DFT results

formula & symmetry & system & theory & remark & result & lab value \\
\hline
cesium hexafluoroantimonate & No. 148 & - & RPBE & - & average electron effective mass 1.24 mₑ & - \\
indium silver telluride In$_{5}$AgTe$_{3}$ & No. 189 & - & RPBE & - & density of states N(E) averaged over approximately E$_{F}$ ± 0.2 eV 0.365 states/eV per atom & - \\
Sn2S2SeTe & P3m1 & -0.5% uniaxial strain along [0001] & PBE+D3(BJ) & - & density of states N(E) averaged over approximately E$_{F}$ ± 0.4 eV 0.264 states/eV per atom; strain energy per atom 0.073 meV atom⁻¹; uniaxial stress (tension positive) -0.143 GPa & - \\
lithium iron cobalt oxide Li$_{2}$FeCoO$_{4}$ & No. 10 & - & DFT (LDA) & doubtful: it includes the strain energy of another functional's geometry & formation enthalpy -1.79 eV atom⁻¹ & - \\
Ga$_{3}$AlP$_{3}$As & No. 8 & -1.5% equibiaxial strain in (010) & HSE06@PBE & - & theoretical minimum direct energy gap 2.290 eV & - \\
Ca2ZnN2 & I4/mmm & - & DFT (PBEsol) & - & theoretical minimum direct energy gap 1.009 eV & smallest direct gap = 1.9 eV (crystalline Ca2ZnN2, powder) \\
CuAu-ordered Ga2PAs & P-4m2 & - & GW (G₀W₀@PBE) & - & theoretical energy gap 1.67 eV & Ga2PAs (alloy, F-43m): band gap = 2.0 eV (300 K) \\
FeCo3 & Pmmm & +2% uniaxial strain along [010] & DFT (PBE) & - & density of states N(E) averaged over approximately E$_{F}$ ± 0.2 eV 0.953 states/eV per atom; average electron speed at the Fermi level 3.184 10⁵ m/s; near-E$_{F}$ spin polarization -56.98 %; highest spin moment of any atom 2.494 Bohr magnetons & - \\
niobium nickel silicide NbNiSi & No. 216 & - & DFT (PBE) & - & formation enthalpy -0.38 eV atom⁻¹ & - \\
PtNiGeSi & No. 31 & under uniaxial strain of +3% in the [010] direction, other dimensions fixed & DFT (PBE) & - & density of states N(E) averaged over approximately E$_{F}$ ± 0.2 eV 0.269 states/eV per atom & - \\
calcite-type gallium borate & No. 167 & - & DFT (LDA) & - & bulk modulus B 218 GPa & - \\
NiPt & R-3m & - & revPBE & doubtful: it includes the strain energy of another functional's geometry & formation enthalpy -0.03 eV atom⁻¹ & NiPt (P4/mmm): formation enthalpy = -19 kJ/mol (298 K, calorimetry) \\